Calculated properties

Task: estimate the PET-OMat-S (machine-learned potential) result for Ba₂InVO₆ in No. 123.
Answer: volume 14 Å³ per atom

Task: estimate the PBE result for LaPt₃B in No. 191 (-1.6% biaxial strain parallel to (0001)).
Answer: volume 17 Å³ per atom

Task: estimate the PBEsol result for ZrTiWSi₆ in No. 3.
Answer: volume 14 Å³ per atom

Q: What does r2SCAN give for LiCrS₂ in No. 12 (+1% axial strain along [001] at fixed cross-section)?
A: The largest spin moment on one atom is 2.875 μB.
In the lab, unstrained LiCrS2 (P-3m1) shows an ordered moment of 2.26 μB (for Cr, powder neutron diffraction).

Q: What does PBEsol give for CuAlCr₄S₈ in No. 216?
A: The magnetic moment is 0.9 μB per atom.

Q: What does PBEsol give for InAg₃O₂ in No. 64 (-1% biaxial strain parallel to (100))?
A: The volume is 19 Å³ per atom.

Q: What does PBE+D3(BJ) give for K2Be2AsSb in P-6m2?
A: The volume is 24 Å³ per atom.

Task: estimate the PBEsol result for AlBN₂ in No. 156 (-1.6% biaxial strain parallel to (0001)).
Answer: computed band gap 3.8 eV

Q: What does MS2 give for bcc magnesium?
A: The density of states within about 0.2 eV of the Fermi level is 0.422 states/eV per atom and the mean Fermi velocity is 11.42 10⁵ m/s.

Q: What does r2SCAN give for monoclinic nickel tungstate (in the ferromagnetic phase)?
A: The formation energy is -2.0 eV per atom.
Measurements on NiWO4 (P2/c) find a formation enthalpy of -1130 kJ/mol (298 K, Kubaschewski's thermochemical tables).

Task: estimate the SCAN result for AgCo₂Sn in No. 216.
Answer: density of states within about 0.2 eV of the Fermi level 1.033 states/eV per atom, mean Fermi velocity 2.884 10⁵ m/s, spin polarisation near the Fermi level -74.73 % and largest spin moment on one atom 1.852 μB

Q: What does MACE-MPA-0 (machine-learned potential) give for Mn₂PAs in No. 31 (+3% biaxial strain in (001), no Poisson relaxation)?
A: The energy relative to the unstrained cell is 15.88 meV/atom and the mean in-plane stress, positive in tension is 5.897 GPa.

Task: estimate the r2SCAN result for Co₄NiSn₁₀ in No. 139.
Answer: density of states within about 0.4 eV of the Fermi level 0.412 states/eV per atom

Task: estimate the r2SCAN result for zincblende indium bismuthide.
Answer: formation energy -0.1 eV per atom

Task: estimate the HSE06 result for Ca₃SnO in No. 221 (with the lattice vectors of Sr₃SnO).
Answer: computed band gap 0.6 eV

Task: estimate the PBE+D3(BJ) result for tin(IV) iodide in No. 13.
Answer: density 5.276 g/cm³, mean distance to the nearest neighbour 2.854 Å, lattice constant a 7.039 Å, lattice constant b 8.253 Å, lattice constant c 7.093 Å and β of the conventional cell 106.9 °
Measurements on SnI4 (cubic, Pa-3) find a density of 4.47 g/cm³ (293 K).

Task: estimate the LDA result for BaRh2Ge2 in I4/mmm.
Answer: formation energy -0.8 eV per atom

Q: What does PET-MAD-S 1.6 (machine-learned potential) give for HfZrSi2 in P21/c (+1.5% uniaxial strain along [001])?
A: The volume is 17 Å³ per atom.

Task: estimate the LDA result for MoP in P63/mmc (remark: doubtful: it includes the strain energy of another functional's geometry).
Answer: formation energy -0.7 eV per atom

Q: What does LDA give for IrPd₂NiSi₄ in No. 6?
A: The density of states within about 0.4 eV of the Fermi level is 0.270 states/eV per atom.

Q: What does GFN1-xTB (tight binding) give for Sn₅Ge in No. 22 (-3% biaxial strain parallel to (001))?
A: The volume is 21 Å³ per atom.

Task: estimate the PET-OMat-S (machine-learned potential) result for SrAu₅ in No. 191.
Answer: formation energy -0.5 eV per atom

Q: What does rVV10 give for WTaS4 in P-3m1?
A: The formation energy is -1.0 eV per atom.

Q: What does WC give for magnesium metasilicate in No. 161 (-2.4% biaxial strain parallel to (0001))?
A: The hole mass (harmonic mean over directions) is 1.659 m_e.

Q: What does PBEsol give for Hf₄TiCN₄ in No. 160 (-4.5% biaxial strain in (0001), no Poisson relaxation)?
A: The mean distance to the nearest neighbour is 2.153 Å, the shortest distance from Hf to its first shell of neighbours is 2.170 Å and the longest distance from Hf to its first shell of neighbours is 2.206 Å.

Q: What does EAM (force field) give for TaW₅ in No. 65?
A: The bulk modulus is 287 GPa.

Q: What does RPBE give for In₂Ga₅AlN₈ in No. 156 (-0.8% biaxial strain parallel to (0001))?
A: The computed smallest direct gap is 0.646 eV.

Task: estimate the r2SCAN result for GaAlAs₂ in No. 156.
Answer: shear modulus (Hill average) 45.20 GPa, Young's modulus (Hill average) 112.7 GPa, elastic constant C11 140.7 GPa, elastic constant C12 48.05 GPa and elastic constant C13 31.51 GPa

Task: estimate the PBEsol result for Ti4NbN5 in R-3m (on the lattice of Hf4NbN5).
Answer: density of states within about 0.2 eV of the Fermi level 0.501 states/eV per atom

Task: estimate the PBE0 result for Ba₂SnTiO₆ in No. 225 (-2% biaxial strain parallel to (001)).
Answer: computed band gap 5.2 eV

Task: estimate the PET-MAD-S 1.6+D3(BJ) (machine-learned potential) result for CuAu-ordered GaAlN₂ in No. 115 (+1.5% strain applied along the [001] axis).
Answer: volume 11 Å³ per atom

Task: estimate the LDA result for GeSi5C6 in P3m1 (+3% uniaxial strain along [11-20], other dimensions held).
Answer: computed band gap 1.3 eV